DFT results

At the rVV10, Reuss's bound, as under hydrostatic pressure level, calcite CaCO3 [R-3c] shows a K$_0$ of 79 GPa. In experiments on it, the bulk modulus is 76.8 GPa (calcite).
At the PBE0 level, lacunar spinel GaV$_4$Se$_8$ [F-43m, No. 216] shows a net magnetization of 0.54 Bohr magnetons per atom. When GaV4Se8 (rhombohedral distorted lacunar spinel, R3m) is measured, the saturation moment per atom is 0.06538 μB (1.8 K, SQUID magnetometry).
At the optB86b-vdW level, bcc iron [Im-3m, No. 229] shows a Fe spin magnetic moment m$_s$ of 2.19 μ_B. Measurements on it find an ordered moment of 2.2 μB (bcc, for Fe, 0 K, neutron diffraction).
At the MS2 level, skutterudite rhodium triantimonide shows a length of lattice vector a of 9.270 angstrom. Experiment gives RhSb3 (Im-3) a = 9.232 Å (skutterudite, 298 K).